{"compound": "cubic Laves phase HfV₂", "method": "r2SCAN0", "volume per atom [Å^3/atom]": 18, "lab value": "volume 16.97 Å³/atom (diffraction)"}
{"compound": "NaSmP₂S₆", "space_group": "P2₁/c, #14", "method": "HSEsol", "a-axis lattice constant [Å]": 11.621, "cell parameter along the b axis [Å]": 7.293, "unit-cell parameter c [Å]": 10.980, "unit-cell angle β [degrees]": 111.98}
{"compound": "CsGdHgSe3", "space_group": "Cmcm", "method": "GGA-PBE", "Gd spin magnetic moment ms [μB]": 6.88}
{"compound": "Ba₃ThSe₇", "space_group": "Imm2, #44", "method": "r2SCAN+rVV10", "a-axis lattice constant [Å]": 5.825, "cell parameter along the b axis [Å]": 12.484, "unit-cell parameter c [Å]": 9.534}
{"compound": "Sm₂Ti₂O₅S₂", "space_group": "I4/mmm, #139", "system": "structure relaxed at the r²SCAN level", "method": "r2SCANh", "remark": "4f levels left out", "calculated minimum direct band gap [eV]": 1.84, "lab value": "band gap 2.0 eV"}
{"compound": "demicheleite-(Br) (bismuth sulfobromide)", "space_group": "Pnma, #62", "method": "r2SCAN+D4", "volume per atom [Å^3/atom]": 28, "lab value": "volume 26.00 Å³/atom (diffraction)"}
{"compound": "γ-titanium aluminide", "method": "r2SCAN+D4", "orientation-averaged shear modulus G [GPa]": 77.6, "E_iso [GPa]": 191, "isotropic Poisson's ratio": 0.229, "elastic constant C11 [GPa]": 211, "elastic constant C12 [GPa]": 63.6, "elastic constant C13 [GPa]": 83.8, "lab value": "TiAl (γ, P4/mmm): shear modulus 75.7 GPa (298 K), Young's modulus 175 GPa, Poisson's ratio 0.238"}
{"compound": "bcc chromium", "method": "optB88-vdW", "elastic constant C33 [GPa]": 451, "elastic constant C44 [GPa]": 92.6, "elastic constant C66 [GPa]": 92.6, "lab value": "C44 101 GPa (single crystal)"}
{"compound": "RbTiO(PO₄) (rubidium titanyl phosphate)", "space_group": "Pna2₁, #33", "method": "PBE+D3", "enthalpy of formation [eV atom⁻¹]": -2.6}
{"compound": "wolframite-type zinc tungstate", "method": "PBE0", "volume per atom [Å^3/atom]": 11, "lab value": "volume 11.03 Å³/atom (diffraction)"}
{"compound": "α-Li2IrO3", "space_group": "C2/m", "method": "revPBE+D3", "remark": "in its own antiferromagnetic order", "net magnetization [μB per atom]": 0.0}
{"compound": "PbFCl-type strontium fluorochloride", "method": "HSE06 hybrid DFT", "calculated VBM–CBM gap [eV]": 7.4}
{"compound": "full-Heusler Ru₂TiSi", "method": "LAK", "a-axis lattice constant [Å]": 6.014, "lab value": "a = 5.96 Å (L2_1, powder, XRD Rietveld refinement)"}
{"compound": "CsCl-type ScPd", "method": "GGA-PBE", "enthalpy of formation [eV atom⁻¹]": -0.9, "lab value": "formation enthalpy -178.6 kJ/mol (powder, direct synthesis calorimetry)"}
{"compound": "Ce₃Pd₃Bi₄", "space_group": "I4̄3d, #220", "method": "LAK", "enthalpy of formation [eV atom⁻¹]": -0.7}
{"compound": "Mo₂S₃ (molybdenum sesquisulfide)", "space_group": "P2₁/m, #11", "method": "revTPSS", "a-axis lattice constant [Å]": 6.121, "cell parameter along the b axis [Å]": 3.166, "unit-cell parameter c [Å]": 8.630, "unit-cell angle β [degrees]": 102.92}